Q: What does PET-OMat-S+D3(BJ) (machine-learned potential) give for rhombohedral BaTiO$_3$ (R3m) (under uniaxial strain of -2.4% in the [1-100] direction)?
A: The strain energy per atom is 4.704 meV/atom and the uniaxial stress σ (positive in tension) is -5.330 GPa.

Q: What does PET-OMat-S+D3(BJ) (machine-learned potential) give for KAg$_2$PS$_4$ (I-42m)?
A: The atomic volume is 21.8 Å3/atom.
Measurements on it find a volume of 22.56 Å³/atom (diffraction).

Task: estimate the PBEsol result for MnFe2Co (I4/mmm) (remark: doubtful).
Answer: C12 141.8 GPa, C13 123.5 GPa, C33 303.9 GPa, C44 180.8 GPa, largest atomic spin magnetic moment 2.257 μB and VRH Poisson's ratio 0.202

Task: estimate the r2SCAN result for Sr$_2$PtCu$_3$ (R-3m).
Answer: D$_{calc}$ 8.132 g/cm^3, mean nearest-neighbour (NN) spacing 2.865 angstrom, a 5.468 angstrom, c-axis length 13.27 angstrom and average Cu-site bond length (6 nearest neighbors) 2.728 angstrom